We ran DD-RSH-CAM on Li3VO4 [#12] (same cell size and shape as Li3NbO4) and found that its calculated minimum direct band gap is 3.437 eV. Experiment gives unstrained Li3VO4 (Pmn21) an optical gap of 3.87 eV (single crystal, UV-visible transmission edge). We ran PET-MAD-S 1.6+D3(BJ) (machine-learned potential) on cubic Bi2Sn2O7 (uniaxial [110] strain of -2%) and found that its cell volume per atom is 13.4 Å³ per atom. We ran DFT (r2SCAN) on Ca5Ag4Al [P4/mmm] and found that its incompressibility is 41 GPa. When GeSiC2 [R3m] is calculated with vdW-DF, the density of states within about 0.2 eV of the Fermi energy is 0.166 states/eV per atom. When Ca2Sc2O5 [#12] is calculated with DFT (LDA), the CBM effective mass is 0.85 m₀. When Ti2Al3Ru3 [R-3m] is calculated with PET-OMat-S (machine-learned potential), the Voigt–Reuss–Hill shear modulus is 69.04 GPa, the VRH Young's modulus is 180.0 GPa, the elastic stiffness constant C11 is 260.7 GPa, the elastic stiffness constant C12 is 91.22 GPa, the elastic stiffness constant C13 is 93.45 GPa and the elastic stiffness constant C33 is 298.3 GPa. We ran rev-vdW-DF2 on CrFe2Ni5 [I4/mmm] (remark: doubtful) and found that its net magnetic moment μ is 0.64 μB/atom. We ran PBEsol+SOC on Y2BiO2 [#139] and found that its density of states within about 0.2 eV of the Fermi energy is 0.132 states/eV per atom.